[hybrid DFT (HSE06)] Cd1 Cu2 In2 Se5 (space group C2221): calculated energy band gap = 0.82 eV
[DFT (r2SCAN)] La5 Pb4 (space group Pnma): formation energy = -0.84 eV/atom [observed: formation enthalpy = -621.3 kJ/mol (300 K, direct isoperibol calorimetry)]
[DFT (r2SCAN)] Nb16 O80 Se1 V15 (space group Cm): volume per atom = 16.5 Å3/atom
[r2SCAN+rVV10] U2C2Se (space group P-3m1): density ρ = 10.83 g/cm^3, formation energy ΔEcp relative to the most competing phases = 163 meV per atom, cohesive energy = 6.67 eV/atom, density of states at the Fermi level = 0.19 per eV per atom
[r2SCAN+D4] VS2Cl2 (space group P-1): density ρ = 2.92 g/cm^3, formation energy ΔEcp relative to the most competing phases = 46 meV per atom
[the study of adsorption in HSE06 (starting from r2SCAN's structures)] Au4 Ca1 Cd2 (space group I4/mmm), (112) surface: ΔE_O* (HSE06) = 1.07 eV
[r2SCAN+U] F4 Ni1 Sn1 (space group P-1): density ρ = 5.24 g/cm^3, formation energy ΔEcp relative to the most competing phases = 22 meV per atom
[DFT (r2SCAN)] V3AsO (space group Cmcm): volume per atom = 12.7 Å3/atom
[r2SCAN+rVV10] Cu2 Mg1 Sn1 Te4 (space group I-42m), (101) surface: surface formation energy = 0.53 J m-2
[the study of a defect (r2SCAN, against HSE06's band edges, with one trapped carrier's self-interaction removed)] As4 Mg1 Si2 Zn1 (space group I-4), Zn-site Na (Na_Zn): ΔHf of the defect at EF = E_VBM + Eg/2 in its most favorable growth limit = 0.73 eV, formation energy of the defect on its preferred site (Fermi level at midgap, most favourable chemical potentials) = 0.73 eV
[hybrid DFT (HSE06)] CsCdAuS2 (space group Cmme): calculated energy band gap = 3.14 eV [observed: CsCdAuS2 (orthorhombic): band gap = 3.06 eV]
[HSE06+D3] chalcopyrite BeSnAs2 (space group I-42d): formation energy = -0.23 eV/atom
[DFT (r2SCAN)] Ag1 As1 Mo1 O6 (space group P212121): calculated min. direct gap = 2.18 eV
[DFT (PBEsol)] o-Ni4B3: net magnetization = 0.00 μB/atom
[r2SCAN+rVV10] Cd3 Hg2 Se4 Te1 (space group Imm2): density ρ = 6.60 g/cm^3, formation energy ΔEcp relative to the most competing phases = 41 meV per atom, cohesive energy = 2.36 eV/atom
[DFT (r2SCAN)] Al2 O6 Ru1 (space group P42/mnm): net magnetization = 0.22 μB/atom
[r2SCAN+U] Fe3 Hg1 O32 P8 Zn8 (space group P-1): volume per atom = 12.4 Å3/atom
[r2SCAN+U] Rb2MnV2O7 (space group P42/mnm): incompressibility = 37 GPa
[DFT (r2SCAN)] Si2 Te1 (space group Pmmn): volume per atom = 26.2 Å3/atom
[r2SCAN+rVV10] In1 Na1 Te2 (space group I4/mcm), (100) surface: surface formation energy = 0.26 J m-2
[DFT (r2SCAN)] O16 Pt1 Zn7 (space group P-1), non-spin-polarized: density ρ = 6.29 g/cm^3, cohesive energy = 3.29 eV/atom
[DFT (PBEsol)] Co5 Ga6 (space group Immm): mean energy for a set of vacant lattice sites = 0.76 eV
[r2SCANh] Al1 In7 Mg16 N32 P8 (space group Cm): formation energy = -0.91 eV/atom
[DFT (r2SCAN)] Cr1 Mo24 W7 (space group Fm-3m), (311) surface, non-spin-polarized: surface formation energy = 3.45 J m-2
[the study of doping limits (r2SCAN+rVV10, against HSE06's band edges)] Cl6 Pb4 S1 (space group Cm): E_CBM − E_pin for n-type doping = 1.14 eV, p-type pinning level E_pin − E_VBM = 1.62 eV
[r2SCAN+rVV10, without spin-orbit coupling, averaged at 300 K, over all directions] Ca2 H1 Sb1 (space group P4/nmm): direction-averaged hole mass = 0.45 m0
[r2SCAN+D4] GeSb4Se7 (space group P-3m1): net magnetization = 0.00 μB/atom
[DFT (r2SCAN)] Pd6 S1 (space group P-31c): volume per atom = 15.3 Å3/atom
[r2SCAN+U] Li1 Ni1 O4 Sb1 (space group Imma): incompressibility = 114 GPa
[r2SCAN+rVV10] La4BrCl3 (space group R-3m): density ρ = 5.96 g/cm^3, cohesive energy = 4.63 eV/atom, density of states at the Fermi level = 0.483 per eV per atom
[the study of a defect (r2SCAN, against HSE06's band edges)] Ge1 O5 Sn3 (space group P21), Al at an interstitial site (Al_i): ΔHf of the defect at EF = E_VBM + Eg/2 in its most favorable growth limit = 3.21 eV, ΔEf of the interstitial (EF at mid-gap, μ of the pure element) = -0.86 eV
[DFT (r2SCAN)] Cd3Se2S (space group Cc): incompressibility = 54 GPa